NbMoAuAl5 in Pmm2, No. 25 by r²SCAN+D3(BJ)+SOC → density of states N(E) averaged over approximately E_F ± 0.2 eV 0.315 states/eV per atom
SrNb2O6 in P-31m, -2.4% biaxial strain in the (0001) plane by DFT (r2SCAN) → mean atomic volume 14.1 Å3/atom; vs experimental value: unstrained SrNb2O6 (P21/c): volume 13.18 Å³/atom (diffraction)